Simulation summary

At the DFT-HSE06 level, the (100) surface of MgAg2TiS4 in I-4 (5.6 Å film) shows an E_vac − E_VBM of 6.51 eV.
At the r2SCAN+D4+SOC level, the (11-20) surface of rhombohedral In5N4P in No. 160 (slab thickness = 5.4 Å) shows an E_vac − E_VBM of 5.12 eV.
At the DFT-PBEsol level, the (010) surface of monoclinic Mg2CdO3 in No. 9 (slab thickness = 5.0 Å) shows an E_vac − E_VBM of 5.42 eV.
According to DFT-HSE06, the (010) surface of monoclinic AuAgBiSe3 in No. 11 (slab thickness = 8.2 Å) has an E_vac − E_VBM of 5.34 eV.
Experimentally, ZrS2 (P-3m1) has an ionisation energy of 6.9 eV (single crystal, (001) face, photoemission threshold). At the HSE06+D3 level, a two-dimensional structure of rhombohedral ZrS2 (zirconium disulphide) in No. 166 (number of layers: 2) shows an E_vac − E_VBM of 7.07 eV.
At the DFT-HSE06 level, the (010) surface of FrAsH in C2/m (5.7 Å film) shows an E_vac − E_VBM of 1.99 eV.
At the HSEsol level, a two-dimensional structure of rhombohedral Y2CI2 in No. 166 (number of layers: 2) shows an E_vac − E_VBM of 5.64 eV.
At the MS1 level, a neutral tellurium vacancy (site 2 of 9) in a sheet of Bi3InSb2Te9 (calculated in a cell of 30 atoms) (remark: doubtful) shows an E_vac − E_VBM of 4.59 eV.